Pb3STe2 (P-3m1); PBEsol; single-crystal elastic constant C13 38.21 GPa; single-crystal elastic constant C33 68.45 GPa; single-crystal elastic constant C44 46.43 GPa; isotropic Poisson ratio (VRH) 0.260; polycrystalline longitudinal sound velocity 3.248 km s⁻¹; polycrystalline shear wave velocity 1.850 km s⁻¹
Au3CsS2 (P-3m1); PBEsol; single-crystal elastic constant C13 8.82 GPa; single-crystal elastic constant C33 10.60 GPa; single-crystal elastic constant C44 7.68 GPa; isotropic Poisson ratio (VRH) 0.297; polycrystalline longitudinal sound velocity 1.582 km s⁻¹; polycrystalline shear wave velocity 0.850 km s⁻¹
CdMgTe2 (R3m); PBEsol; single-crystal elastic constant C13 26.79 GPa; single-crystal elastic constant C33 61.34 GPa; single-crystal elastic constant C44 11.00 GPa; isotropic Poisson ratio (VRH) 0.352; polycrystalline longitudinal sound velocity 3.410 km s⁻¹; polycrystalline shear wave velocity 1.629 km s⁻¹
tetragonal CsO2; PBE+D3; single-crystal elastic constant C13 4.06 GPa; single-crystal elastic constant C33 40.48 GPa; single-crystal elastic constant C44 2.30 GPa; isotropic Poisson ratio (VRH) 0.330
HfTiCO (P4/mmm); r2SCAN; single-crystal elastic constant C13 87.13 GPa; single-crystal elastic constant C33 549.2 GPa; single-crystal elastic constant C44 118.1 GPa; isotropic Poisson ratio (VRH) 0.242; polycrystalline longitudinal sound velocity 6.909 km s⁻¹; polycrystalline shear wave velocity 4.029 km s⁻¹
ZnO, -1.5% biaxial strain parallel to (0001); PBEsol; single-crystal elastic constant C13 121.4 GPa; single-crystal elastic constant C33 246.9 GPa; single-crystal elastic constant C44 32.42 GPa; ΔE vs. the undeformed cell 4.299 meV/atom; ⟨σ_∥⟩ (tension positive) -3.213 GPa; isotropic Poisson ratio (VRH) 0.387 [experiment: unstrained ZnO (P63mc): C33 = 210.9 GPa (single crystal, 300 K), C44 = 42.47 GPa (single crystal, 300 K); unstrained ZnO (wurtzite, P63mc): C13 = 104.2 GPa, Poisson's ratio = 0.35 (single crystal, average computed from measured stiffnesses)]
ScYN2 (P3m1); PBEsol; single-crystal elastic constant C13 97.13 GPa; single-crystal elastic constant C33 199.5 GPa; single-crystal elastic constant C44 104.4 GPa; isotropic Poisson ratio (VRH) 0.339; polycrystalline longitudinal sound velocity 6.854 km s⁻¹; polycrystalline shear wave velocity 3.381 km s⁻¹
Sn2AgPd (P-3m1); r2SCAN; single-crystal elastic constant C13 62.68 GPa; single-crystal elastic constant C33 135.5 GPa; single-crystal elastic constant C44 43.07 GPa; orientationally averaged unscreened plasma frequency 7.020 eV; bare in-plane plasma frequency ω_p,ab 7.556 eV; intraband plasma frequency ω_p (E ∥ c) 5.802 eV
Al3As2Sb (I-4m2); LDA; single-crystal elastic constant C13 51.90 GPa; single-crystal elastic constant C33 100.1 GPa; single-crystal elastic constant C44 46.83 GPa; isotropic Poisson ratio (VRH) 0.273; empirical Vickers hardness estimate 5.533 GPa; polycrystalline longitudinal sound velocity 5.403 km s⁻¹
Ga2La (P6/mmm); LDA; single-crystal elastic constant C13 43.51 GPa; single-crystal elastic constant C33 107.0 GPa; single-crystal elastic constant C44 61.45 GPa; isotropic Poisson ratio (VRH) 0.205; polycrystalline longitudinal sound velocity 4.753 km s⁻¹; polycrystalline shear wave velocity 2.896 km s⁻¹
Al2InPAs2 (I-4m2); LDA; single-crystal elastic constant C13 56.18 GPa; single-crystal elastic constant C33 105.3 GPa; single-crystal elastic constant C44 49.08 GPa; isotropic Poisson ratio (VRH) 0.278; empirical Vickers hardness estimate 5.800 GPa; polycrystalline longitudinal sound velocity 5.459 km s⁻¹
AlCuTi2 (P4/mmm); PBEsol; single-crystal elastic constant C13 111.6 GPa; single-crystal elastic constant C33 182.4 GPa; single-crystal elastic constant C44 107.5 GPa; orientationally averaged unscreened plasma frequency 3.795 eV; bare in-plane plasma frequency ω_p,ab 4.099 eV; intraband plasma frequency ω_p (E ∥ c) 3.099 eV